Computed values

| Crystal | Space group | System | Theory | Remark | Result | lab value |
|---|---|---|---|---|---|---|
| cubic antiperovskite Ca$_3$NSb | - | - | LDA | - | Hill-averaged Poisson ratio 0.175; polycrystalline longitudinal sound velocity 6.035 km s⁻¹; isotropic aggregate V$_S$ 3.787 km s⁻¹; Θ$_D$ (elastic) 446.8 K | - |
| HfTiO4 | I-4m2 | +0.75% shear strain between [110] and [001] | rSCAN | doubtful: the cells may differ in a second way, such as a distortion that only some of them made, so their differences needn't come from the stated change | electron band mass 1.05 m_0 | - |
| HoBi | Fm$\bar{3}$m, No. 225 | - | r²SCAN | not the ground state | net magnetic moment μ 1.97 μB/atom | - |
| Cu$_3$Al$_2$S$_6$ | R3, No. 146 | - | r²SCAN | - | cell volume per atom 19.2 Å³/atom | - |
| NbW$_3$S$_8$ | Imm2, No. 44 | - | LDA | - | density of states N(E) averaged over approximately E$_F$ ± 0.4 eV 0.266 states/eV per atom | - |
| gamma-CuCl | - | ε$_{biax}$ = -1.5% in the (110) plane | CHGNet 0.3.0+D3(BJ) (machine-learned potential) | - | cell volume per atom 18.6 Å³/atom | unstrained CuCl (F-43m): volume = 19.90 Å³/atom (diffraction) |
| VCrSi2 | P21 | - | PET-OMat-S (machine-learned potential) | - | formation energy from the elements -0.36 eV atom⁻¹ | - |
| PtNi$_7$Si$_4$ | P$\bar{3}$m1, No. 164 | at 5 GPa | GGA-PBE | - | density of states N(E) averaged over approximately E$_F$ ± 0.4 eV 0.487 states/eV per atom | - |